Calculated properties

When the Cu$_\text{Ni}$ defect in Hf-Co-Ni compound HfCoNi$_{4}$ (F-43m) (1 in 16) is calculated with r2SCAN, the lattice parameter along the a axis is 6.651 angstrom, the average bond length at the dopant site (6 nearest neighbors) is 2.360 angstrom and the per-atom volume change ΔV/V$_{0}$ is 0.349 %.

When magnesium lanthanum aluminum sulfide (MgLa$_{3}$AlS$_{7}$) (P6$_{3}$) is calculated with GAM (remark: doubtful: it includes the strain energy of another functional's geometry), the formation energy per atom is -1.5 eV atom⁻¹.

We ran r2SCAN on a film with its surfaces parallel to the (110) planes of cesium thallium manganese chloride (Cs$_{2}$TlMnCl$_{6}$) (about 8 Å thick (on the ordered crystal's own axes), with I for the outermost Cl) and found that its density of states within about 0.2 eV of the Fermi energy is 0.219 states/eV per atom, its spin polarisation in the vicinity of the Fermi level is 27.61 % and its maximum local spin moment is 4.272 Bohr magnetons.

We ran r2SCAN on the Ir$_\text{Sc}$ defect in zircon-type scandium vanadate (1 in 6) and found that its theoretical max. energy gap near E$_{F}$ is 1.438 eV and its theoretical energy separation between the highest filled and lowest empty states is 1.438 eV. In experiments on undoped ScVO4 (I41/amd), the optical gap is 3.49 eV (77 K, lowest band of the luminescence excitation spectrum).

When the Ge$_\text{Bi}$ defect in Ti-Zn-Bi compound Ti$_{6}$ZnBi (Pm-3) (1 in 4) is calculated with PET-OMAD-S (machine-learned potential), the substitution energy E$_{sub}$ is -1.3 eV.

When the (10-11) face of Cs$_{2}$Sb$_{2}$Al$_{2}$O$_{7}$ (P-3m1) (8.7 Å film) is calculated with PBEsol, the E$_{vac}$ − E$_{VBM}$ is 4.6 eV.

We ran PBEsol on ZrTiSi4 (P-1) and found that its formation energy per atom is -0.7 eV atom⁻¹.

When the (010) face of Ni-Cu-Al compound NiCu$_{2}$Al$_{2}$ (Cm) (5.3 Å film) is calculated with r2SCAN+rVV10 (remark: doubtful), the density of states within about 0.2 eV of the Fermi energy is 0.372 states/eV per atom.

When the Pt$_\text{Ag}$ defect in Ca-Ag-Bi compound CaAgBi (Cmc2$_{1}$) (1 in 8) is calculated with LDA (remark: doubtful: it includes the strain energy of another functional's geometry), the substitution energy E$_{sub}$ is -0.4 eV.

When Ca4O3F2 (C2/m) is calculated with HSE06, the theoretical max. energy gap near E$_{F}$ is 5.646 eV and the theoretical energy separation between the highest filled and lowest empty states is 5.646 eV.

We ran r2SCAN+rVV10 on manganese platinum oxide (MnPt$_{3}$O$_{6}$) (Cmmm) (remark: not the ground state) and found that its maximum local spin moment is 4.395 Bohr magnetons.

We ran PBEsol on the Ti-Ni compound Ti$_{2}$Ni (Fd-3m) and found that its density of states within about 0.4 eV of the Fermi energy is 1.484 states/eV per atom.

We ran r2SCAN+SOC on the (010) face of radium silver tin selenide (RaAg$_{2}$SnSe$_{4}$) (I222) (11.3 Å film) (remark: doubtful: it includes the strain energy of another functional's geometry) and found that its surface energy per unit area is 0.3 J/m2.

When Ti13Ni2 (P-1) is calculated with r2SCAN+rVV10 (remark: doubtful: it includes the strain energy of another functional's geometry), the formation energy per atom is -0.1 eV atom⁻¹.

When zirconium molybdenum tungsten oxide (ZrMoWO$_{8}$) (Cc) is calculated with HSE06, the median optical excitation energy is 8.553 eV.

We ran PBEsol on Pb$_{4}$SSe$_{2}$Te (C2/m) and found that its formation energy per atom is -0.5 eV atom⁻¹.